Computed values

GeMoSi₅W₂ (Cm, No. 8), (100) biaxial strain, ε = +2%
functional: DFT (r2SCAN)
cell parameter a: 11.99 Å
lattice constant b: 4.660 Å
c: 4.640 Å
D_calc: 8.822 g/cm^3
average nearest-neighbor distance: 2.589 Å
shortest Mo nearest-neighbour distance: 2.576 Å

In3AgSn (Cm)
functional: DFT (PBEsol)
cell parameter a: 5.733 Å
lattice constant b: 3.372 Å
c: 12.38 Å
D_calc: 7.980 g/cm^3
average nearest-neighbor distance: 3.033 Å
conventional unit-cell parameter β: 96.81 deg

Al₇Cu₃Ir₂Ru₂ (P4mm, No. 99)
functional: DFT (LDA)
electronic DOS in a window of about ±0.4 eV centered on the Fermi energy: 0.283 states/eV per atom

BaFe2P2I2 (Immm), spins ferromagnetic
functional: DFT (LDA)
electronic DOS in a window of about ±0.4 eV centered on the Fermi energy: 0.609 states/eV per atom
spin polarization near the Fermi level: -17.02 %
maximum spin magnetic moment on a single atom: 1.113 μ_B

RuCoNiSi6 (P3m1), -2.25% uniaxial strain along [0001]
functional: DFT (PBE)
V/N: 13.6 A^3/atom

CdZn₉ (Amm2, No. 38)
functional: DFT (r2SCAN)
cell parameter a: 4.445 Å
lattice constant b: 2.777 Å
c: 24.24 Å
D_calc: 7.778 g/cm^3
average nearest-neighbor distance: 2.708 Å
shortest Cd nearest-neighbour distance: 2.777 Å

alpha-Li₃N, (101̄0) biaxial strain, ε = -1.5%
functional: DFT (PBEsol)
E(ε) − E(0): 2.711 meV per atom
average in-plane normal stress (+ tensile, − compressive): -2.261 GPa

CrNbO₁₀Se₂ (P4, No. 75)
functional: DFT (PBEsol)
V/N: 12.1 A^3/atom

AgIn₅Se₈ (F4̄3m, No. 216)
functional: DFT (PBEsol)
electronic DOS in a window of about ±0.4 eV centered on the Fermi energy: 0.271 states/eV per atom

HfN₂Ti (P6̄m2, No. 187), fixed HfZrN₂ cell
functional: DFT (PBE)
electronic DOS in a window of about ±0.2 eV centered on the Fermi energy: 0.329 states/eV per atom

B₄N₃P (P6̄m2, No. 187)
functional: PBE+D3(BJ)
elastic stiffness coefficient c33: 27.34 GPa
elastic stiffness coefficient c44: 3.24 GPa

GeSi (P6₃/mmc, No. 194)
functional: DFT (r2SCAN)
remark: doubtful: it includes the strain energy of another functional's geometry
ΔHf: 0.47 eV atom⁻¹

Mo₃Sb₇ (Im3̄m, No. 229)
functional: DFT (PBEsol)
electronic DOS in a window of about ±0.4 eV centered on the Fermi energy: 0.838 states/eV per atom

Ge₂S₅Sc₂ (P3̄m1, No. 164)
functional: rev-vdW-DF2
ΔHf: -1.26 eV atom⁻¹

I-AuBr
functional: PBE+D3(BJ)
V/N: 27.9 A^3/atom
expt.: volume = 27.85 Å³/atom (diffraction)

Ag2GeO3 (Pmmn)
functional: DFT (PBEsol)
G_Hill: 26.27 GPa
isotropic Young's modulus in the Voigt–Reuss–Hill (VRH) scheme: 72.62 GPa
isotropic Poisson ratio (VRH): 0.382
polycrystalline longitudinal elastic wave velocity vl: 4.470 km/s
vt (polycrystal): 1.952 km/s
Debye temperature ΘD from the average sound velocity: 275.6 K

CuN₂Si (P6̄m2, No. 187)
functional: PBE+D3(BJ)
remark: doubtful
ΔHf: 0.48 eV atom⁻¹

K3TaO8 (I-42m), -1.5% biaxial strain in the (001) plane
functional: DFT (r2SCAN)
CBM effective mass: 1.51 m0

CdGeMgO₆Sn (R3, No. 146)
functional: DFT (PBEsol)
theoretical smallest valence-to-conduction band gap at the same k-point: 1.622 eV

AsB, two-dimensional (2D) nanosheet
functional: HSE06@PBE
electron affinity: 3.93 eV

hexagonal Si₂Y
functional: rSCAN
V/N: 19.0 A^3/atom
expt.: volume = 17.71 Å³/atom (diffraction)

Al4PAs2Sb (R3m), -0.5% uniaxial strain along [0001]
functional: GFN1-xTB (tight binding)
V/N: 22.4 A^3/atom

Ni2AlAs (Pmc21), +1% biaxial strain in the (100) plane
functional: DFT (PBEsol)
electronic DOS in a window of about ±0.2 eV centered on the Fermi energy: 0.359 states/eV per atom
E(ε) − E(0): 1.193 meV per atom
average in-plane normal stress (+ tensile, − compressive): 1.573 GPa

Mo₄S₄Se₃Te (P3m1, No. 156)
functional: PBE+D3(BJ)
remark: doubtful: the gap is so narrow that the bands may be inverted
reciprocal of the direction-averaged inverse hole effective mass: 2.151 m0

AlIn₂N₃ (Cmc2₁, No. 36), [010] axis strained by -3%, remaining dimensions unchanged
functional: DFT (PBEsol)
average nearest-neighbor distance: 1.962 Å
shortest In nearest-neighbour distance: 2.127 Å
longest In bond length in the first coordination shell: 2.146 Å

Mn₃Pt (Pm3̄m, No. 221)
functional: DFT (PBEsol)
remark: not the ground state; doubtful
electronic DOS in a window of about ±0.2 eV centered on the Fermi energy: 1.223 states/eV per atom

GePb (F4̄3m, No. 216)
functional: AM05
electronic DOS in a window of about ±0.2 eV centered on the Fermi energy: 0.167 states/eV per atom
mean Fermi velocity ⟨vF⟩: 7.990 10⁵ m/s

Cu₃Pd₃Sb₂ (I4̄m2, No. 119)
functional: MACE-MPA-0 (machine-learned potential)
G_Hill: 29.11 GPa
isotropic Young's modulus in the Voigt–Reuss–Hill (VRH) scheme: 80.52 GPa
elastic stiffness coefficient c11: 147.5 GPa
elastic stiffness coefficient c12: 100.1 GPa
elastic stiffness coefficient c13: 97.15 GPa
elastic stiffness coefficient c33: 146.6 GPa

MoN₃W₂ (P3m1, No. 156), (0001) biaxial strain, ε = +2%
functional: PET-MAD-S 1.6 (machine-learned potential)
E(ε) − E(0): 8.596 meV per atom
average in-plane normal stress (+ tensile, − compressive): 6.288 GPa

BrF₆Rb (R3̄, No. 148)
functional: vdW-DF-C09
lowest zone-centre optic mode frequency (negative when imaginary): 82.21 cm^-1

GeHfO₄ (Cmmm, No. 65), +5.4% [001]/[100] shear strain
functional: GW (G₀W₀@PBE)
theoretical smallest valence-to-conduction band gap at the same k-point: 3.231 eV

MoS₂Se₆W₃ (P3m1, No. 156), +1.2% axial strain in the [112̄0] direction
functional: rev-vdW-DF2
reciprocal of the direction-averaged inverse hole effective mass: 0.929 m0